At the LDA level, cubic LaAlO3 (+1.5% biaxial strain in the (001) plane) shows a mean atomic volume of 10.7 Å³/atom. Measurements on unstrained LaAlO3 (Pm-3m) find a volume of 11.08 Å³/atom (diffraction).

According to PBEsol, CoSi (Pnma, orthorhombic) has a mean atomic volume of 11.3 Å³/atom.

According to MACE-MPA-0 (machine-learned potential), VMn2Sn (Fm-3m, cubic) has a mean atomic volume of 14.0 Å³/atom.

At the PET-OMat-S (machine-learned potential) level, ordered GaP0.5Sb0.5 (P4/mmm, tetragonal) shows a mean atomic volume of 21.0 Å³/atom.

According to SevenNet-0 (machine-learned potential), PdPtNi2 (Pmm2, orthorhombic) has a mean atomic volume of 13.2 Å³/atom.

According to optB88-vdW, SiO2 (P6222, hexagonal) (+1.2% biaxial strain in the (10-10) plane) has a mean atomic volume of 14.2 Å³/atom. When unstrained SiO2 (P6222) is measured, the volume is 13.23 Å³/atom (diffraction).

According to LDA, CuSO4 (F-43m, cubic) has a mean atomic volume of 19.5 Å³/atom. Experimentally, CuSO4 (Pnma) has a volume of 11.27 Å³/atom (100 K, diffraction).

At the PBEsol level, zinc-blende CdTe (F-43m) (-1% biaxial strain in the (001) plane) shows a mean atomic volume of 34.0 Å³/atom. As measured, unstrained CdTe (F-43m) has a volume of 34.01 Å³/atom (diffraction).

At the PBEsol level, ZrNbSi2 (P21/m, monoclinic) shows a mean atomic volume of 16.2 Å³/atom.

According to GFN1-xTB (tight binding), SnSi2Ge3 (Imm2, orthorhombic) (-2% uniaxial strain along [010]) has a mean atomic volume of 24.2 Å³/atom.

According to LDA, CsKMoF6 (F-43m, cubic) has a mean atomic volume of 16.8 Å³/atom.

At the PET-OMAD-S (machine-learned potential) level, ordered Mg0.5Zn0.5HfO3 (R3, rhombohedral) shows a mean atomic volume of 11.4 Å³/atom.